{"compound": "HfVSn2S8", "space_group": "#156", "system": "spin-paired calculation", "method": "r²SCAN+D3(BJ)", "remark": "doubtful: it includes the strain energy of another functional's geometry", "energy relative to the solution obtained from ferromagnetic initial spins [meV per V atom]": 346.4}
{"compound": "Sc2Au2Cd3", "space_group": "C2/m", "method": "LDA", "density of states N(E) averaged over approximately E_F ± 0.2 eV [states/eV per atom]": 0.493}
{"compound": "CdS (cadmium sulphide)", "space_group": "#160", "system": "at a pressure of 4.5 GPa", "method": "PET-MAD-S 1.6 (machine-learned potential)", "average volume per atom [A^3/atom]": 23.8, "measured": "CdS (F-43m) at ambient pressure: volume 24.81 Å³/atom (diffraction)"}
{"compound": "In6PBi2Sb3", "space_group": "#8", "system": "uniaxial strain ∥ [001]: +3%", "method": "PBEsol", "average volume per atom [A^3/atom]": 34.4}